First-principles data

YNbO4 (space group P-4m2), at 5 GPa; DFT (r2SCAN); volume: 11.2 Å³ per atom [experiment: YNbO4 (C2/c) at ambient pressure: volume 12.36 Å³/atom (diffraction)]
PbCdS2 (space group P4/mmm); DFT (PBEsol); volume: 22.7 Å³ per atom
Ga2Al2PAs3 (space group Cm), +2% uniaxial strain along [100]; GFN1-xTB (tight binding); volume: 22.7 Å³ per atom
InGaPAs (space group P3m1, no. 156), -2% uniaxial strain along [0001]; DFT (PBE); volume: 24.8 Å³ per atom
Al4Te2SeS (space group P3m1, no. 156), -1% uniaxial strain along [1-100]; PBE+D3(BJ); volume: 26.3 Å³ per atom
In2Ga2Se3Te (space group P3m1, no. 156); PET-OMat-S+D3(BJ) (machine-learned potential); volume: 28.2 Å³ per atom
vanadium(IV) oxide (VO2) (space group I4/m, no. 87), no spin; DFT (PBE); volume: 12.0 Å³ per atom [experiment: VO2 (P21/c): volume 9.84 Å³/atom (diffraction)]
w-BN (space group P63mc); TPSS; volume: 6.0 Å³ per atom [experiment: BN (F-43m): volume 5.91 Å³/atom (diffraction)]
HfZrCN (space group R3m, no. 160); PET-OMat-S (machine-learned potential); volume: 12.4 Å³ per atom
rocksalt hafnium(IV) carbide; SCAN; volume: 12.3 Å³ per atom
nickel monoaluminide (NiAl) (space group P-6m2, no. 187); PET-OMat-S (machine-learned potential); volume: 12.5 Å³ per atom [experiment: NiAl (Pm-3m): volume 11.96 Å³/atom (diffraction)]
WMoGe2Si2 (space group C2/m, no. 12), -0.75% biaxial strain in the (010) plane; DFT (PBEsol); volume: 14.0 Å³ per atom